DFT results

wurtzite BeO / BLYP / electronic dielectric constant: 3.02 [experiment: electronic permittivity = 2.95 (square of refractive index)]
EuK₂SiSe₅ in P2₁/c / HSE06+D3 / a-axis lattice constant: 11.474 Å / b lattice parameter: 9.656 Å / c lattice constant: 8.735 Å / β: 91.86 degrees
Mn₂Nb Laves phase / vdW-DF2 / spin magnetic moment of Nb: 0.03 μ_B / spin magnetic moment of Mn: 1.09 μ_B
δ-AuSn in P63/mmc / r2SCAN+D3 / a-axis lattice constant: 4.326 Å / c lattice constant: 5.575 Å [experiment: a = 4.32, c = 5.53 Å (NiAs type)]
Ag7PbP3S12 in P21/c, on the r2SCAN structure / HSE06 with spin-orbit coupling / calculated E_gap: 2.4 eV [experiment: Ag7PbP3S12 (monoclinic): band gap = 2.09 eV]
β-tungsten oxide (W₁₀O₂₉) / MS2 / spin magnetic moment of W: 0.00 μ_B
Co2TiGa in Fm-3m / rev-vdW-DF2 / magnetic moment per atom: 0.2 μB/atom [experiment: saturation moment per atom = 0.188 μB (at 4.2 or 5 K)]
CdCs₂Ge₃S₈ in P2₁2₁2₁ / r2SCAN+rVV10 / a-axis lattice constant: 7.422 Å / b lattice parameter: 12.317 Å / c lattice constant: 17.122 Å [experiment: a = 7.419, b = 12.51, c = 17.084 Å (293 K, diffraction, on the paper's own axes)]
LiAlSi2O6 in C2/c / LAK / ΔHf: -3.0 eV atom⁻¹ [experiment: formation enthalpy = -729.2 kcal/mol (α-spodumene, 298 K)]
rock-salt UO / MS2 / ΔHf: -2.2 eV atom⁻¹
chalcopyrite ZnGeP₂ / HSE06+D3 (remark: the highest polar mode's) / TO(Γ) frequency: 422 cm-1
rock-salt NbC / r2SCANh (remark: without LO-TO splitting) / maximum zone-center phonon frequency (no LO-TO splitting): 522 cm-1 [experiment: zone-centre TO phonon = 17 THz, or 567 cm⁻¹ (zone-centre optical mode, TO and LO not distinguished)]
antifluorite Na₂Se in Fm3̄m / HSE06 / calculated minimum direct band gap: 2.98 eV
TmPO₄ in I4₁/amd / HSE06 (remark: 4f levels left out) / calculated minimum direct band gap: 8.12 eV
CuLa₃GeSe₇ in P6₃ / HSE06 / cell volume per atom: 26 Å³ per atom [experiment: volume = 25.46 Å³/atom (diffraction)]
FeTmO₃ in Pnma, at the r2SCAN-D3 optimized geometry / HSE06 (remark: on the structure from r²SCAN+D3, of the electrons alone, at long wavelengths) / index of refraction (n): 2.22 / linear birefringence: 0.0601